DFT results

orthorhombic K2LiInAs2 [Cmce, No. 64] was studied in hybrid DFT (HSE06), where its calculated bandgap energy equals 1.42 eV.
tetragonal W5Si3 [I4/mcm, No. 140] was studied in DFT (r2SCAN), where its elongation of the Wulff shape equals 1, its equilibrium morphology flatness equals 1.072, its percentage of total facet area from the dominant form in the equilibrium morphology equals 33 %, its mean surface energy of the equilibrium morphology equals 2.40 J/m², its nanoparticle formation energy (size 5 nm) equals 0.109 eV atom⁻¹ and its Wulff crystal sphericity equals 0.96.
Within DFT (r2SCAN), orthorhombic HfAu4 [Pnma, No. 62] is found to have an incompressibility of 163 GPa.
The P(S) defect in β-GeS2 [P2_1/c, No. 14] was studied in the study of a defect (r²SCAN+rVV10, against HSE06's band edges, with one trapped carrier's self-interaction removed), where its formation energy of the defect with the Fermi level at mid-gap, under growth conditions that favour it equals 1.15 eV.
Within DFT (r2SCAN), the (105) surface of CuZn7Sn8As16 [I-4] is found to have a surface energy of 0.75 J/m².
Within RPBE, hexagonal Mn5Ge3(10-12) surface [P6_3/mcm, No. 193] is found to have an O adsorption energy (RPBE) of -0.384 eV.
Within RPBE, rhombohedral Pt4Ag(0001) surface [R-3m, No. 166] (remark: on the Pt side of (0001), nearest to Pt) is found to have an activation barrier Ea for dissociating gaseous H2 on the surface, calculated with the RPBE functional of 0.18 eV and a H2 dissociation TS energy (RPBE) of 0.18 eV.
Within DFT (r2SCAN), tetragonal Fe3Ni8 [P4/mmm, No. 123] is found to have a net magnetization of 1.36 μB per atom.
InSbSe [Pnma] was studied in r²SCAN+rVV10, where its highest hole effective mass in any crystal direction equals 0.83 m0, its separation ΔE between the top valence band and the next lower band at the hole band edge equals 0.30 eV, its minimum energy spacing between the highest and second-highest valence bands near the band edge equals 0.06 eV and its magnitude of the exchange splitting of the valence band edge equals 0.00 eV.
Within DFT (r2SCAN), Ti3CrCo2 [Cmmm] (remark: 70% if the elements aren't told apart) is found to have a percentage of total facet area from the dominant form in the equilibrium morphology of 39 %.
rhombohedral NaHoTe2(0001) surface [R-3m, No. 166] was studied in r²SCAN+rVV10, where its surface energy equals 0.48 J/m².
As measured, Ca2CdP2 (Cmc21) has an optical gap of 1.98 eV (at an unstated temperature, by optical measurements). Ca2CdP2 [Cmc21] was studied in DD-r²SCANH with spin-orbit coupling, where its calculated bandgap energy equals 2.22 eV.
Within DFT (r2SCAN), Ca2CrNbO6 [P21/c] is found to have a ρ of 4.66 g/cm^3, an energy relative to competing phases of -27 meV atom⁻¹ and an atomization energy per atom of 6.19 eV atom⁻¹.
orthorhombic Ru7IrO16 [Immm, No. 71] was studied in DFT (r2SCAN), where its elongation of the Wulff shape equals 1.11, its equilibrium morphology flatness equals 1.02, its mean surface energy of the equilibrium morphology equals 1.48 J/m², its nanoparticle formation energy (size 5 nm) equals -1.036 eV atom⁻¹ and its Wulff crystal sphericity equals 0.90.
monoclinic Ta2Nb3C4(31-2) surface [C2/m, No. 12] (sites: 1) was studied in RPA, on RPBE's structures, where its E_ads(H) from the RPA equals -0.54 eV.
Within DFT (r2SCAN), rhombohedral Hf2CN [R-3m, No. 166] is found to have a γ (most stable face and termination) of 1.77 J/m² and a work function ϕ of the energetically favoured termination of the easiest-to-form crystal face of 2.68 eV.